DFT results

| Crystal | Space group | Theory | Cell volume per atom [A^3/atom] | measured |
|---|---|---|---|---|
| Rb₂Mg₅B₄N₈ | C2/c, no. 15 | DFT (r2SCAN) | 15.9 | - |
| La₃BiTe₃ | P2₁3, no. 198 | r2SCAN+rVV10 | 32.6 | - |
| chalcopyrite CuAlSe2 | I-42d | r2SCAN+rVV10 | 21.4 | volume = 21.54 Å³/atom (diffraction) |
| Cs₃CuU₄V₄O₂₄ | P1, no. 1 | DFT (r2SCAN) | 17.4 | - |
| BeF₂ | Cm, no. 8 | r2SCAN+rVV10 | 15.5 | BeF2 (P6222): volume = 12.43 Å³/atom (diffraction) |
| Sr2Ca4Bi2MgSiO6 | Cmcm | DFT (r2SCAN) | 19.9 | - |
| ZrTcN₃ | Cmcm, no. 63 | DFT (r2SCAN) | 10.5 | - |
| K6Ta3Ni3Zn4As10 | P-4m2 | r2SCAN+rVV10 | 22.3 | - |
| ZrNi₄Ag | F4̄3m, no. 216 | DFT (r2SCAN) | 13.0 | - |
| V₁₀Cd₃C₅ | P3̄m1, no. 164 | DFT (r2SCAN) | 12.4 | - |
| Nb3V5O20 | P4 | r2SCAN+rVV10 | 12.5 | - |
| Ti₃Zn₃C | Fd3̄m, no. 227 | DFT (r2SCAN) | 13.6 | - |
| HfTi₃O₈ | P1̄, no. 2 | r2SCAN+rVV10 | 12.5 | - |
| Ta₄GaC₃ | P6₃/mmc, no. 194 | DFT (r2SCAN) | 12.7 | - |
| Zr₅O₂ | C2/c, no. 15 | DFT (r2SCAN) | 17.1 | - |
| AgBi₄S₇ | P3̄m1, no. 164 | r2SCAN+rVV10 | 24.6 | - |
| Sr₁₆HgZr₇O₃₂ | P1̄, no. 2 | r2SCAN0 | 15.2 | - |
| Li₂O | P3̄1m, no. 162 | DFT (r2SCAN) | 9.2 | Li2O (Fm-3m): volume = 8.18 Å³/atom (diffraction) |
| Zr₂Cu₃ | I4/mmm, no. 139 | DFT (r2SCAN) | 16.1 | - |
| Nb₁₀ZnAl₄ | P2/m, no. 10 | DFT (r2SCAN) | 17.0 | - |
| La₃Co₄Si₃BI | Imm2, no. 44 | DFT (r2SCAN) | 19.5 | - |
| GdTiSiO₅ | Pbam, no. 55 | r2SCAN+U | 11.0 | - |
| AlF₃ | Pnma, no. 62 | DFT (r2SCAN) | 9.9 | AlF3 (R-3c): volume = 10.90 Å³/atom (diffraction) |
| Sr₁₂GeAs₃N₄ | Im3̄, no. 204 | DFT (r2SCAN) | 26.6 | - |
| Ag₂BeGeS₄ | I4̄, no. 82 | hybrid DFT (HSE06) | 19.9 | - |
| Co₃Si | Cmmm, no. 65 | DFT (r2SCAN) | 10.6 | - |
| In₁₉As₁₄Te₇ | P31m, no. 157 | r2SCAN+rVV10 | 30.6 | - |
| Zn₁₁Mn₆Fe₆O₃₂ | R32, no. 155 | r2SCAN+U | 10.6 | - |
| Tl2In3Re5O20 | C2/c | DFT (r2SCAN) | 17.8 | - |
| Lu₃TaO₇ | P2₁/c, no. 14 | DFT (r2SCAN) | 12.7 | - |
| Sn₄SbTe₂ | R3m, no. 160 | DFT (r2SCAN) | 34.1 | - |
| B7N5 | C2/m | DFT (r2SCAN) | 9.8 | - |